DFT results

With r2SCAN+D3(BJ), we obtain for I on the Se site (ISe) (site 2 of 4) in TiMo₃Se₈ in P6̄m2, hexagonal (1-in-24 replacement) a N(E) within ~0.4 eV of EF of 0.298 states/eV per atom.
Calculations on the Ag₂CuAl₄(110) surface in Imm2, orthorhombic (film 11.3 angstroms in thickness) with DFT (LDA) yield a calculated E_gap of 0.00 eV.
Calculations on Sr2CdBiSb in Cmc21 with B3PW91 yield a calculated E_gap of 1.05 eV.
Calculations on Li substituting for Ga (site 2 of 3) in Ba2In3Ga4Sn in C222 (1 in 12) with DFT-PBEsol yield a substitutional energy of -0.13 eV.
Calculations on B substituting for Ga (site 1 of 3) in Sc2In3Ga3N8 in P3m1 (1 in 12) with DFT-PBEsol yield a substitutional energy of 0.94 eV.
Calculations on Pb substituting for In (next to 4 In and 2 Se) in In2Se in C2/m (1 in 16) with HSE03 yield a N(E) within ~0.4 eV of EF of 0.207 states/eV per atom.
With vdW-DF3-opt1, we obtain for Pd₂AuTe₆ in P3̄1m, trigonal (remark: doubtful: it includes the strain energy of another functional's geometry) a formation energy from the elements of -0.23 eV atom⁻¹.
Calculations on the Ru₂PtNiAl₄(110) surface in P4/mmm, tetragonal (film 8.5 angstroms in thickness) with DFT-r2SCAN yield a surface formation energy of 2.01 J m-2.
With HISS, we obtain for the Ga₄AlN₂As₃(112̄0) surface in R3m, rhombohedral (film 7.3 angstroms in thickness) a calculated direct gap Eg,dir of 2.160 eV.
With MACE-MPA-0 (machine-learned potential), we obtain for Bi on the Si site (BiSi) in wurtz-stannite Ag₂CdSiS₄ (1-in-4 replacement) a substitutional energy of 2.10 eV.
Calculations on Hg₆AsP₃Cl₄ in P1, triclinic with rev-vdW-DF2 yield a volume of 27.5 Å³ per atom.
With r2SCAN+SOC, we obtain for ScHfZn2 in P4/mmm (remark: doubtful: it includes the strain energy of another functional's geometry) a formation energy from the elements of -0.32 eV atom⁻¹.
Calculations on Sn on the Mn site (SnMn) in MnFe₂Si in Fm3̄m, cubic (1-in-8 replacement) with DFT-PBEsol yield a N(E) within ~0.4 eV of EF of 0.747 states/eV per atom, a spin polarization ratio near the Fermi energy of 79.19 %, a cell spin magnetic moment of 21 μ_B and a maximum local spin moment of 2.543 μ_B.
Calculations on Mn₃Ga₄ in R3̄m, rhombohedral with DFT-PBEsol yield a magnetic moment of 1.04 μB/atom.
With DFT-PBEsol, we obtain for Cr on the Ni site (CrNi) in wolframite-type nickel molybdate (1-in-4 replacement) (remark: not the ground state) a cell spin magnetic moment of 8 μ_B and a maximum local spin moment of 2.325 μ_B.
With DFT-r2SCAN, we obtain for As on the Sn site (AsSn) in La₅AuSn₂ in Pbam, orthorhombic (1-in-8 replacement) a length of lattice vector a of 8.354 angstrom, a b lattice parameter of 12.95 angstrom, a c-axis length of 4.846 angstrom, an average bond length at the dopant site (9 nearest neighbors) of 3.380 angstrom and a change in average atomic volume of -1.370 %.
Calculations on a sheet of CdI2-type vanadium(II) bromide in P3̄m1, trigonal (1 monolayer) with HSE06+D3 (remark: not the ground state) yield a calculated E_gap of 4.01 eV.
With DFT-HSE06, we obtain for Sb substituting for S in Cu2Al2STe3 in C2 (1 in 4) a calculated largest spacing between adjacent energy levels near the Fermi level of 1.431 eV and a calculated gap between the highest occupied and lowest unoccupied levels of 0.000 eV.
Calculations on TaW₃Mo₈ in Immm, orthorhombic with DFT-r2SCAN yield a volume of 15.9 Å³ per atom.
With DFT-PBEsol, we obtain for the PdNiF₂(112̄0) surface in R3̄m, rhombohedral (film 5.7 angstroms in thickness) a N(E) within ~0.2 eV of EF of 1.011 states/eV per atom, a spin polarization ratio near the Fermi energy of -35.04 % and a maximum local spin moment of 1.528 μ_B.
Calculations on a neutral Sb-site vacancy (VSb) (site 2 of 3) in Al₄AsSb₃ in I4̄2m, tetragonal (32-atom supercell, elemental reference states) with PET-MAD-S 1.6+D3(BJ) (machine-learned potential) yield an E_form of 3.74 eV.
Calculations on the RuPt₄Pd₃(100) surface in I4/mmm, tetragonal (film 9.7 angstroms in thickness) with DFT-PBEsol yield a surface formation energy of 2.32 J m-2.
With PBEsol+U, we obtain for EuMg2Sb2 in P-3m1 a N(E) within ~0.4 eV of EF of 0.027 states/eV per atom, a spin polarization ratio near the Fermi energy of 60.13 % and a maximum local spin moment of 6.750 μ_B.
With DFT-PBEsol, we obtain for MgCrAlO₄ spinel in Imma, orthorhombic a compression modulus of 184 GPa.
With r2SCAN+SOC, we obtain for the Nb₅S₄(101) surface in I4/m, tetragonal (film 12.5 angstroms in thickness) (remark: doubtful: it includes the strain energy of another functional's geometry) a surface formation energy of 1.47 J m-2.
Calculations on SrLa₂InN in P4/mmm, tetragonal with r2SCAN+D3(BJ)-ATM yield a N(E) within ~0.4 eV of EF of 0.493 states/eV per atom.
With DFT-PBEsol, we obtain for a neutral Ta-site vacancy (VTa) in a sheet of TaPdNiTe₃ (36-site supercell) a thickness d from the bottommost to the topmost atom of 4.123 angstrom, an average outward relaxation of the first-neighbor shell around the defect of -0.048 angstrom and a maximum host-atom displacement Δr_max of 0.614 angstrom.
With DFT-PBEsol, we obtain for a (100) film of TiIrAl₂ (about 8 Å thick, with germanium in place of the outermost aluminum) a N(E) within ~0.2 eV of EF of 0.638 states/eV per atom.
Calculations on a neutral Cu-site vacancy (VCu) in BaCu₂GeS₄ in P3₁21, trigonal (24-site supercell) with DFT-HSE06 (remark: doubtful: the run may have ended in a false, metastable or unconverged electronic or spin state) yield a calculated largest spacing between adjacent energy levels near the Fermi level of 2.385 eV, a cell spin magnetic moment of 0.000 μ_B and a maximum local spin moment of 0.000 μ_B. In the lab, undoped BaCu2GeS4 (P3121) shows a band gap of 2.47 eV (powder).
With PET-OMat-S (machine-learned potential), we obtain for a neutral Sn interstitial in ZnSn2 in Fm-3m (24-atom cell, Sn-rich) an E_form of 1.57 eV.
Calculations on HfNi₃Ge₂ in P6₃/mmc, hexagonal with SevenNet-0 (machine-learned potential) yield a Hill shear modulus of 20.78 GPa, a polycrystalline Young's modulus (Hill) of 59.73 GPa, an elastic modulus C11 of 205.8 GPa, an elastic modulus C12 of 153.0 GPa, an elastic modulus C13 of 121.8 GPa and an elastic modulus C33 of 219.4 GPa.
Calculations on Ti₂Ir₂Au in P4/mbm, tetragonal with DFT-r2SCAN yield a length of lattice vector a of 7.363 angstrom and a c-axis length of 2.933 angstrom.